First-principles data

formula, space group, method, remark, result, experiment
NaKSeS, P3m1, WC, -, formation energy from the elements -0.82 eV per atom, -
Cs2Rb2MgCd3P4, Fmm2, DFT-r2SCAN, -, formation energy from the elements -0.55 eV per atom, -
ZrAl₇ intermetallic, Fm3̄m, DFT-HSE06, -, calculated electronic band gap 0.00 eV, -
magnesium cadmium zinc oxide Mg₂Cd₃ZnO₆, C2, PBEsol0, -, calculated electronic band gap 3.13 eV, -
Sc₂NiAl₈ intermetallic, P4/mmm, DFT-r2SCAN, -, ρph(300 K) in the ab plane 7.545 μΩ·cm; ρph(300 K) along c 23.98 μΩ·cm; electron-phonon coupling parameter 0.207; conduction-electron mean free path at 300 K 16.43 nm, -
Fr2Mn2BrCl5, Amm2, DFT-PBEsol, not the ground state, mean atomic volume 29.2 Å^3/atom, -
RbK₃SeSO₆, P3m1, DFT-PBEsol, -, "ε∞ (isotropic average) 2.615; n_avg (long-wavelength limit, mean over directions) 1.617; birefringence n∥ − n⊥ relative to the optic axis -0.047", -
α-B, R-3m, PET-OMAD-S (machine-learned potential), -, mean atomic volume 7.2 Å^3/atom, volume = 7.32 Å³/atom (diffraction)
TiPS, Immm, r2SCAN+rVV10, -, mean atomic volume 15.3 Å^3/atom, -
MoZnAl₂ intermetallic, I4/mmm, SevenNet-l3i5 (machine-learned potential), -, formation energy from the elements -0.22 eV per atom, -
CdTiTeO6, P312, r2SCAN+D3(BJ), -, "min. optical phonon freq. at Γ (imag. as negative) 89.64 1/cm; ε∞ (isotropic average) 4.451; n_avg (long-wavelength limit, mean over directions) 2.110; birefringence n∥ − n⊥ relative to the optic axis -0.293", -
magnesium germanium diarsenide (MgGeAs₂), Pna2₁, mBJ, -, orientationally averaged effective hole mass (harmonic average) 0.323 m₀, -